DFT results

PET-OMat-S (machine-learned potential) gives YNpSb2 in P4/mmm a volume of 30 A^3/atom.
r²SCAN gives tetragonal Heusler Rh2CoSb a volume of 15 A^3/atom.
LDA predicts that orthorhombic SnSO in Imma has a volume of 18 A^3/atom.
MACE-MPA-0 (machine-learned potential) predicts that Cs2AcYTe4 in Imm2 has a volume of 43 A^3/atom.
GGA-PBEsol gives SrCa5HfO8 in Immm a volume of 15 A^3/atom.
SevenNet-0 (machine-learned potential) predicts that NpSb in Fm-3m has a volume of 30 A^3/atom. Experiment gives NpSb (Fm-3m) a volume of 30.58 Å³/atom (diffraction).
r²SCAN predicts that tetragonal SrY4Rh5 in P4/mmm has a volume of 21 A^3/atom.
SevenNet-0 (machine-learned potential) predicts that Ge4SnSiN8 in R3m has a volume of 11 A^3/atom.
HSEsol predicts that monoclinic La4ZrSc3Bi2Sb2 in C2 has a volume of 28 A^3/atom.
r²SCAN predicts that tetragonal Pb4MgTe2SSe2 in I4mm has a volume of 30 A^3/atom.
GGA-PBEsol predicts that monoclinic Ta2CrMo2Fe in C2/m has a volume of 15 A^3/atom.
GGA-PBEsol predicts that hexagonal Zr3PtCu2Al3 in P-62m has a volume of 17 A^3/atom.
r²SCAN gives hexagonal Ti2VC in P63/mmc a volume of 13 A^3/atom.
HSE06 predicts that Au2Ag2Sn in C2/c has a volume of 19 A^3/atom.
PET-MAD-S 1.6 (machine-learned potential) predicts that orthorhombic VNiGe in Pnma has a volume of 13 A^3/atom.
PET-MAD-S 1.6 (machine-learned potential) predicts that orthorhombic Pd5Ag3 in Cmmm has a volume of 16 A^3/atom.